First-principles data

Q: What does HSE06 hybrid DFT give for CrOF (space group P3m1, no. 156)?
A: The calculated E_gap is 4.06 eV.

Q: What does HSE06 hybrid DFT give for CuCl (space group I41/a, no. 88)?
A: The calculated E_gap is 3.18 eV.
Experimentally, CuCl (F-43m) has a band gap of 3.4 eV.

Task: estimate the HSE06 hybrid DFT result for PtIBr (space group Pc, no. 7).
Answer: calculated E_gap 1.61 eV

Task: estimate the r²SCAN+rVV10 result for KAg2PS4 (space group I-42m, no. 121).
Answer: calculated E_gap 1.52 eV
As measured, it has an optical gap of 2.92 eV (at an unstated temperature, from a Tauc plot).

Task: estimate the HSE06 hybrid DFT result for GeS2 (space group I-42d).
Answer: calculated E_gap 3.70 eV
When GeS2 (amorphous) is measured, the optical gap is 3.15 eV.

Task: estimate the r²SCAN+rVV10 result for CsMg4Sb2P (space group P4/mmm, no. 123).
Answer: calculated E_gap 1.11 eV

Q: What does HSE06 hybrid DFT give for CsRb2Bi (space group P63mc, no. 186)?
A: The calculated E_gap is 0.31 eV.

Q: What does DFT (PBE) give for TiMnBe (space group Cmcm, no. 63)?
A: The calculated E_gap is 0.00 eV.

Q: What does r²SCAN+rVV10 give for SeO2 (space group P42/mbc, no. 135)?
A: The calculated E_gap is 4.03 eV.

Q: What does HSE06 hybrid DFT give for BaNbS3 (space group P63/mmc)?
A: The calculated E_gap is 0.00 eV.

Q: What does r2SCAN meta-GGA give for Bi2HgF8 (space group R-3m, no. 166)?
A: The calculated E_gap is 3.65 eV.

Task: estimate the r2SCAN meta-GGA result for Cs2CaH4 (space group I4/mmm, no. 139).
Answer: calculated E_gap 3.45 eV

Q: What does HSE06 hybrid DFT give for RhVO4 (space group P21, no. 4)?
A: The calculated E_gap is 1.38 eV.

Task: estimate the r2SCAN meta-GGA result for LiMoO2 (space group P-1, no. 2).
Answer: calculated E_gap 1.18 eV

Q: What does HSE06 hybrid DFT give for Cs2PbSn (space group Cmm2, no. 35)?
A: The calculated E_gap is 0.74 eV.

Task: estimate the HSE06 hybrid DFT result for rock-salt YN (space group Fm-3m, no. 225).
Answer: calculated E_gap 1.08 eV
Measurements on YN (Fm-3m) find a band gap of 1.5 eV.

Task: estimate the G0W0 with spin-orbit coupling result for LiAgF4 (space group P21/c, no. 14).
Answer: calculated E_gap 4.38 eV

Q: What does r2SCAN meta-GGA give for Fe3Co4Al (space group Im-3m, no. 229)?
A: The calculated E_gap is 0.00 eV.

Task: estimate the r²SCAN+U result for Sr2MnCrO6 (space group I4/mmm, no. 139).
Answer: calculated E_gap 0.33 eV

Task: estimate the r²SCAN+U result for Li7Co4O12 (space group C2, no. 5).
Answer: calculated E_gap 0.38 eV

Task: estimate the HSE06 hybrid DFT result for ClOF3 (space group Cm, no. 8).
Answer: calculated E_gap 5.42 eV

Task: estimate the HSE06 hybrid DFT result for CrVO4-type TlPO4.
Answer: calculated E_gap 2.68 eV

Q: What does r²SCANh give for PbMg(CO3)2 (space group R-3, no. 148)?
A: The calculated E_gap is 5.63 eV.

Task: estimate the GW (G0W0 from r²SCAN) result for Rb2O (space group Pnma, no. 62) (start: r²SCAN).
Answer: calculated E_gap 3.79 eV